Computed values

DFT (PBEsol) predicts that BaCuInSn (R3m) has a resistivity times mean free path, ρλ (mean over directions) of 25.59 10⁻¹⁶ Ω m², a resistivity times mean free path, ρλ (in the basal plane) of 20.41 10⁻¹⁶ Ω m², a resistivity times mean free path, ρλ (along c) of 51.96 10⁻¹⁶ Ω m², a Poisson's ratio (Hill average) of 0.282, a longitudinal speed of sound in a polycrystal of 3.436 km/s and a transverse speed of sound in a polycrystal of 1.893 km/s.

Experiment gives BaNb2O6 (C2221) a band gap of 3.77 eV (powder, diffuse reflectance). HSE06 hybrid DFT predicts that BaNb2O6 (barium metaniobate) (C2/m) has a calculated band gap of 5.0 eV.

PBEsol+D3(BJ) predicts that SSe3Sr4 (Cmmm) (remark: doubtful) has an electron effective mass of 0.39 electron masses.

Experiment gives CuTe2 (Pa-3) a band gap of 0 eV (a metal, no gap). MS0 predicts that CuTe2 (copper ditelluride) (Pnnm) has a calculated band gap of 0.0 eV.

HISS predicts that PtS2Se2Sn (P3m1) has a calculated smallest direct gap of 2.054 eV.

rev-vdW-DF2 predicts that As3BN4 (P-43m) has a volume of 12 Å³ per atom.

HSE06 hybrid DFT gives CsKTe (P42/mmc) a density of 3.084 g/cm³, a mean distance to the nearest neighbour of 3.742 Å, a lattice constant a of 6.120 Å, a lattice constant c of 8.614 Å and a mean distance from the Te site to its 8 nearest neighbours of 3.742 Å.

DFT-LDA gives InMoO4F (C2/m) (at 6 GPa) a calculated smallest direct gap of 3.222 eV.

r2SCAN+SOC gives MoNW (P2/m) a density of states within about 0.2 eV of the Fermi level of 0.523 states/eV per atom.

Experimentally, CdSe (P63mc) has a density of 5.74 g/cm³ (300 K). r2SCAN meta-GGA gives CdSe (cadmium(II) selenide) (P42/mnm) a density of 5.240 g/cm³, a mean distance to the nearest neighbour of 2.630 Å, a lattice constant a of 7.449 Å, a lattice constant c of 4.373 Å and a mean distance from the Cd site to its 4 nearest neighbours of 2.661 Å.

WC gives BaCa2Sn2Sr (Pmn21) (remark: doubtful: it includes the strain energy of another functional's geometry) a formation energy of -0.7 eV per atom.

r2SCAN+SOC gives BaLaS2 (C2/m) a density of states within about 0.4 eV of the Fermi level of 0.421 states/eV per atom.

DFT (PBEsol) predicts that BaS6Sc2Sr (Cm) has a hole mass (harmonic mean over directions) of 0.910 m_e, a shear modulus (Hill average) of 18.87 GPa, a Young's modulus (Hill average) of 48.38 GPa, a Poisson's ratio (Hill average) of 0.282 and a longitudinal speed of sound in a polycrystal of 4.258 km/s.

LAK gives SSe2Zn3 (I-4m2) a calculated band gap of 2.5 eV.

r2SCAN meta-GGA gives CaSnS2 (P4/mmm) a lowest optical phonon at the zone centre (negative if imaginary) of -73.10 cm⁻¹.

WC predicts that AlB3N4 (P-4m2) (-1.5% uniaxial strain along [110]) has a volume of 7 Å³ per atom.

DFT (PBEsol) predicts that Cd6Te5Se (Cm) has a volume of 33 Å³ per atom.

r2SCAN meta-GGA gives O4SnTi (I41md) a mean electronic relative permittivity of 5.366, a long-wavelength refractive index (mean over directions) of 2.316 and a birefringence (extraordinary less ordinary index) of 0.152.

OFR2 predicts that Al2GaN6Sc3 (P3m1) has a formation energy of -1.5 eV per atom.

DFT (PBEsol) gives Au4Al (Cmmm) a formation energy of -0.2 eV per atom.

DFT (PBEsol) gives CrFe2Pd2 (I4/mmm) (remark: doubtful) a lowest optical phonon at the zone centre (negative if imaginary) of 100.8 cm⁻¹.

optB86b-vdW predicts that Cu4NbPd (F-43m) has a formation energy of -0.1 eV per atom.

DFT (PBEsol) gives AgGeHgNaSSe3 (P1) (+2% isotropic strain within the (010) plane) an energy relative to the unstrained cell of 1.813 meV/atom and a mean in-plane stress, positive in tension of 0.580 GPa.

HSE06+D3(BJ) predicts that PtS4Ti (P-3m1) (in the TiPtSe4 lattice) (remark: without LO-TO splitting) has a highest zone-center phonon of 354 cm⁻¹.

SevenNet-l3i5 (machine-learned potential) predicts that InOScSe2 (P4/nmm) has a bulk modulus of 45 GPa.

HSE06 hybrid DFT predicts that Cu2Ga2Se5Zn (Cm) has a calculated band gap of 1.0 eV.

r2SCAN meta-GGA predicts that GaRh7 (Fm-3m) (uniaxial strain ε = +2.4% along [001]) has a density of 11.86 g/cm³, a mean distance to the nearest neighbour of 2.666 Å, a shortest distance from Rh to its first shell of neighbours of 2.666 Å, a longest distance from Rh to its first shell of neighbours of 2.709 Å and a mean transverse strain of -0.764 %.

r2SCAN meta-GGA gives AgCa2GaSe4 (I-42m) a density of 3.972 g/cm³, a mean distance to the nearest neighbour of 2.561 Å, a lattice constant a of 6.283 Å, a lattice constant c of 12.15 Å and a mean distance from the Ca site to its 4 nearest neighbours of 2.814 Å.

DFT (PBEsol) gives Ca3NbN3 (Cmcm) (remark: without LO-TO splitting) a highest zone-center phonon of 770 cm⁻¹.

DD-PBE0 gives Li2Ga2Se3Te (C2) a calculated smallest direct gap of 3.102 eV.

PET-OMAD-S (machine-learned potential) predicts that HfLiPbRh (F-43m) has a volume of 17 Å³ per atom.

r2SCAN meta-GGA gives Mo2RuTi (I4/mmm) (in the TiTa2Ru lattice) a density of states within about 0.2 eV of the Fermi level of 0.533 states/eV per atom.